Benchmark for perovskite KCoF3 (Pm-3m)

### Curie-Weiss temperature
| source | value | notes |
|---|---|---|
| r²SCAN+U | -207 K | calculated |
| r²SCAN+U fit to orders | -207 K | calculated |
| lab | -125 K | - |

### Longitudinal speed of sound
| source | value | notes |
|---|---|---|
| r²SCAN+U | 5.93 km/s | calculated |
| lab | 5.786 km/s | perovskite, 298 K, Hill average of measured single-crystal constants, ultrasonic pulse |

### Highest zone-center phonon (calculated without LO-TO splitting)
| source | value | notes |
|---|---|---|
| PBE0 | 414 cm⁻¹ | calculated |
| AM05 | 409 cm⁻¹ | calculated |
| DFT-HSE06 | 411 cm⁻¹ | calculated |
| PBE+D3 | 402 cm⁻¹ | calculated |
| BLYP | 365 cm⁻¹ | calculated |
| r²SCAN+U | 443 cm⁻¹ | calculated |
| PBE+U | 385 cm⁻¹ | calculated |
| DFT-r2SCAN | 438 cm⁻¹ | calculated |
| r²SCAN+U, harmonic | 446 cm⁻¹ | calculated |
| MS2 | 430 cm⁻¹ | calculated |
| BEEF-vdW | 355 cm⁻¹ | calculated |
| DFT-PBE | 378 cm⁻¹ | calculated |
| DFT (LDA) | 486 cm⁻¹ | calculated |
| B3LYP | 399 cm⁻¹ | calculated |
| lab | 423 cm⁻¹ | at room temperature, by infrared reflectivity, on a single crystal |
| lab | 422.9 cm⁻¹ | infrared reflectivity fit |

### Debye temperature
| source | value | notes |
|---|---|---|
| r²SCAN+U | 449 K | calculated |
| lab | 435 K | 295 K, from elastic constants, VRH average of room-temperature elastic constants of Rousseau et al. |
| lab | 438.4 K | perovskite, 298 K, from elastic constants, Hill average of measured single-crystal constants, ultrasonic pulse |
| lab | 439 K | perovskite, 298 K, from elastic constants, Hill average of measured single-crystal constants, ultrasonic pulse |

### Volume
| source | value | notes |
|---|---|---|
| vdW-DF3-opt2 | 13.32 Å³/atom | calculated |
| BEEF-vdW | 14.47 Å³/atom | calculated |
| vdW-DF2 | 14.35 Å³/atom | calculated |
| DFT-PBEsol | 13.01 Å³/atom | calculated |
| DFT-r2SCAN | 13.3 Å³/atom | calculated |
| BLYP | 14.34 Å³/atom | calculated |
| DFT-PBE | 13.78 Å³/atom | calculated |
| r²SCAN+D3 | 13.17 Å³/atom | calculated |
| rev-vdW-DF2 | 13.45 Å³/atom | calculated |
| r²SCANh | 13.27 Å³/atom | calculated |
| DFT (LDA) | 12.25 Å³/atom | calculated |
| HSE06+D3 | 13.28 Å³/atom | calculated |
| PBE0 | 13.61 Å³/atom | calculated |
| DFT-HSE06 | 13.63 Å³/atom | calculated |
| lab | 13.49 Å³/atom | diffraction |

### Electronic dielectric constant
| source | value | notes |
|---|---|---|
| revPBE+D3 | 2.92 | calculated |
| r²SCAN+U with independent particles and HSE06's gap, on the r²SCAN+U structure | 2.25 | calculated |
| r²SCAN+U with independent particles and G0W0's gap, on the r²SCAN+U structure | 2.2 | calculated |
| PBE+D3 | 3.05 | calculated |
| r²SCAN+U and HSE06 | 2.26 | calculated |
| PBE+U | 2.45 | calculated |
| r²SCAN+U shifted to the HSE06 gap | 2.25 | calculated |
| BLYP | 2.97 | calculated |
| r²SCAN+U with independent particles and r²SCAN+U's gap, on the r²SCAN+U structure | 2.36 | calculated |
| RPBE | 2.81 | calculated |
| DFT-HSE06 | 2.26 | calculated |
| DFT-PBE | 3.01 | calculated |
| lab | 2.25 | cubic perovskite |
| lab | 2.18 | infrared reflectivity fit |

### Poisson's ratio
| source | value | notes |
|---|---|---|
| DFT (LDA) | 0.325 | calculated |
| AM05 | 0.312 | calculated |
| PBE+U | 0.292 | calculated |
| r²SCAN+U | 0.29 | calculated |
| lab | 0.294 | perovskite, 298 K, Hill average of measured single-crystal constants, ultrasonic pulse |
| lab | 0.297 | cubic perovskite, 298 K, Hill average of measured single-crystal elastic constants, ultrasonic pulse |

### Lattice constant a
| source | value | notes |
|---|---|---|
| r²SCAN+U | 4.064 Å | calculated |
| BLYP | 4.154 Å | calculated |
| MS2 | 4.063 Å | calculated |
| DFT-r2SCAN | 4.051 Å | calculated |
| PBE0 | 4.083 Å | calculated |
| r²SCAN+D4 | 4.044 Å | calculated |
| DFT-HSE06 | 4.085 Å | calculated |
| DFT-PBE | 4.099 Å | calculated |
| B3LYP | 4.113 Å | calculated |
| HSE06+D3 | 4.05 Å | calculated |
| RPBE | 4.201 Å | calculated |
| optB88-vdW | 4.071 Å | calculated |
| DFT (LDA) | 3.942 Å | calculated |
| DFT-PBEsol | 4.021 Å | calculated |
| lab | 4.069 Å | perovskite, 298 K, cubic or pseudocubic cell |
| lab | 4.08 Å | perovskite, cubic or pseudocubic cell |
| lab | 4.071 Å | cubic perovskite, X-ray diffraction |

### Néel temperature
| source | value | notes |
|---|---|---|
| r²SCAN+U fit to orders, Monte Carlo | 137 K | calculated |
| r²SCAN+U | 137 K | calculated |
| lab | 109.5 K | calorimetry |

### Static dielectric constant
| source | value | notes |
|---|---|---|
| r²SCAN, with PBEsol+U's ε∞ | 7.28 | calculated |
| DFT-PBE | 9.13 | calculated |
| r²SCAN+U, with HSE06's ε∞ | 7.11 | calculated |
| PBE+U | 8.85 | calculated |
| RPBE | 10.1 | calculated |
| r²SCAN+U and HSE06 | 7.12 | calculated |
| revPBE+D3 | 8.63 | calculated |
| PBE+D3 | 8.56 | calculated |
| BLYP | 9.68 | calculated |
| r²SCAN+D4, with PBEsol+U's ε∞ | 7.2 | calculated |
| r²SCAN+D3, with PBEsol+U's ε∞ | 7.09 | calculated |
| r²SCAN+rVV10, with PBEsol+U's ε∞ | 6.97 | calculated |
| lab | 7.01 | infrared reflectivity fit |
| lab | 7.04 | capacitance at 100 kHz |